Simulation summary

monoclinic C1 Cr1 N1 Ti1 in #8, under uniaxial strain of +1.2% in the [010] direction | LAK | magnetic moment 0.00 μB/atom
tetragonal Cu1 Hf2 Pt1 in #123 | LDA (VWN) | mean Fermi velocity 3.491 10⁵ m/s
monoclinic Mo1 Sn1 Te4 in #10 | PET-MAD-S 1.6 (machine-learned potential) (remark: doubtful: it includes the strain energy of another functional's geometry) | formation energy -0.12 eV/atom
tetragonal Ni1 O6 Sr2 Te1 in #87, under uniaxial strain of +1% in the [001] direction | r²SCAN (remark: not the ground state) | volume 12.4 Å³/atom [observed: unstrained Ni1 O6 Sr2 Te1 (C2/m): volume 12.34 Å³/atom (diffraction)]
rhombohedral As1 F6 Li1 in #148, in the unit cell of LiPF<sub>6</sub> | HSE06@PBE | calculated band gap 7.95 eV
tetragonal B2 Ir3 Pt3 Ta2 in #99 | GGA-PBE | formation energy -0.26 eV/atom
Nb1 Se2, sheet | GGA-PBEsol (remark: without LO-TO splitting) | highest zone-center phonon 295 cm-1
tetragonal ordered SrZr<sub>0.5</sub>Ti<sub>0.5</sub>O<sub>3</sub> in #87, -0.75% biaxial strain parallel to (100) | PET-MAD-S 1.6 (machine-learned potential) | volume 12.8 Å³/atom
Bi1 I1 Te1, sheet | PBE+rVV10L (remark: doubtful) | electron affinity 4.41 eV
hcp Ni in P63/mmc | GGA-PBEsol (remark: doubtful) | mean Fermi velocity 1.974 10⁵ m/s
K2Be2AsBi in P-6m2 | GGA-PBEsol (remark: doubtful: the gap is so narrow that the bands may be inverted) | hole mass (harmonic mean over directions) 0.183 m_e
CsRbGe2I6 in P4/mmm | GGA-PBE (remark: doubtful: it includes the strain energy of another functional's geometry) | formation energy -0.90 eV/atom